Calculated properties

rutile SnO2 (P42/mnm), (110) surface, 10.1 Å film
functional: RPBE
ionisation energy: 7.08 eV
experiment: SnO2 (P42/mnm): ionisation energy = 7.9 eV

Ag3Cu5O4 (Cm), Pb substituting for Cu (site 1 of 4), 10% Pb
functional: DFT (PBEsol)
unit-cell edge length a: 6.389 angstrom
lattice parameter b: 5.946 angstrom
c-axis length: 9.331 angstrom
mean dopant-site bond length (CN = 2): 2.344 angstrom
per-atom volume change ΔV/V0: 4.441 %

(100) orthorhombic SrHfO3 surface (Pnma), 8.6 Å thin film
functional: DFT (PBEsol)
remark: doubtful
calculated Eg: 3.59 eV
experiment: SrHfO3 (Pnma): band gap = 6.1 eV (film, spectroscopic ellipsometry)

(110) tetragonal PtNiSi2 surface (P4mm), 9.2 Å thin film
functional: DFT (PBEsol)
workfunction: 4.92 eV

InGaSeTe, two-dimensional (2D) nanosheet
functional: rSCAN
remark: doubtful
electron affinity χ: 3.81 eV

SiGe (Amm2), Al substituting for Si (next to 4 Ge), under -1.2% of biaxial strain in the (100) plane ({110} on the underlying cubic axes), 12.5% Al
functional: DFT (PBE)
calculated electronic gap between occupied and empty levels: 0.000 eV

monoclinic ordered RuGe0.5Si0.5 (P2_1)
functional: PET-OMAD-S (machine-learned potential)
lowest optical-branch frequency at the BZ center (negative for an imaginary mode): 123.6 cm⁻¹

tetragonal NaLuO2 (I4_1/amd), Na-site Pb, 1 out of 8
functional: DFT (PBE)
unit-cell edge length a: 4.555 angstrom
c-axis length: 10.40 angstrom
mean dopant-site bond length (CN = 4): 2.436 angstrom
per-atom volume change ΔV/V0: 4.518 %

monoclinic Sc2In2GaN5 (Cm), N-site C (site 4 of 5), 1 out of 15
functional: DFT (r2SCAN)
unit-cell edge length a: 10.50 angstrom
lattice parameter b: 3.219 angstrom
c-axis length: 7.825 angstrom
mean dopant-site bond length (CN = 6): 2.287 angstrom
per-atom volume change ΔV/V0: 0.898 %

orthorhombic Sc5InN6 (Cmmm)
functional: DFT (PBE)
unit-cell edge length a: 4.551 angstrom
lattice parameter b: 13.67 angstrom
c-axis length: 4.551 angstrom

Hf2TiCN2 (I4/mmm), (001) surface, 13.7 Å film
functional: DFT (LDA)
workfunction: 2.83 eV

cubic ordered KI0.75Cl0.25 (Pm-3m), Cl-site Te, 1 out of 4
functional: HSE06+D3(BJ)
calculated largest energy gap near the Fermi level: 2.318 eV
calculated electronic gap between occupied and empty levels: 1.285 eV
net magnetic moment of the simulation cell (spin only): 1 Bohr magnetons
max. atomic spin moment ms: 0.463 Bohr magnetons